Simulation summary

rhombohedral Ca₃Au₄Sn in R3̄m, No. 166, neutral Ca-site vacancy (8-fold site), 32-atom simulation cell; DFT-PBEsol; density of states within about 0.4 eV of the Fermi energy 0.383 states/eV per atom
tetragonal TaPd₁₄Cu in P4/mmm, No. 123, neutral Cu-on-Pd antisite defect (site 5 of 5), 32-atom simulation cell; r2SCAN+SOC; density of states within about 0.4 eV of the Fermi energy 0.887 states/eV per atom
monoclinic TaMoSe₄ in Cm, No. 8; rVV10; density of states within about 0.4 eV of the Fermi energy 0.351 states/eV per atom
rhombohedral Sr₂Pd₃Ge in R3̄m, No. 166, neutral Pd-site vacancy, 24-atom simulation cell; DFT (LDA); density of states within about 0.4 eV of the Fermi energy 0.437 states/eV per atom
orthorhombic Hf₂Zr₄CN₅ in Pmmm, No. 47, neutral Zr-site vacancy (site 1 of 3), 48-atom simulation cell; DFT-PBEsol; density of states within about 0.4 eV of the Fermi energy 0.278 states/eV per atom
tetragonal Pt₂Pd₉Ag in P4/mmm, No. 123, neutral Ag-on-Pd antisite defect (site 4 of 4), 24-atom simulation cell; DFT (r2SCAN); density of states within about 0.4 eV of the Fermi energy 1.369 states/eV per atom
monoclinic ordered PtTe₀.₇₅Se₁.₂₅ in Pm, No. 6; DFT (r2SCAN); density of states within about 0.4 eV of the Fermi energy 0.346 states/eV per atom
Sn4GeSi9 in Cm; OFR2; density of states within about 0.4 eV of the Fermi energy 0.172 states/eV per atom
tetragonal Sr₂Rh₄CuSb₃ in P4̄m2, No. 115, neutral Kr interstitial, 30-atom simulation cell; DFT-PBEsol (remark: doubtful: it relaxed to a cell whose proportions differ from the given one's by over 8%); density of states within about 0.4 eV of the Fermi energy 0.600 states/eV per atom
Zr4O in R-3, C substituting for O (site 1 of 2), 1 in 6; vdW-DF2; density of states within about 0.4 eV of the Fermi energy 0.795 states/eV per atom
orthorhombic MnAl₆, Mn-site Li, 1 of 4 replaced; hybrid DFT (HSE06); density of states within about 0.4 eV of the Fermi energy 0.268 states/eV per atom
tetragonal CePd₂Ge₂ in I4/mmm, No. 139; SCAN+rVV10; density of states within about 0.4 eV of the Fermi energy 0.963 states/eV per atom; spin polarization near the Fermi level 38.68 %; maximum site-projected spin moment 0.789 μB; vs experiment: ordered moment = 0.85 μB (for Ce, at 1.8 K, by neutron diffraction, on a polycrystal)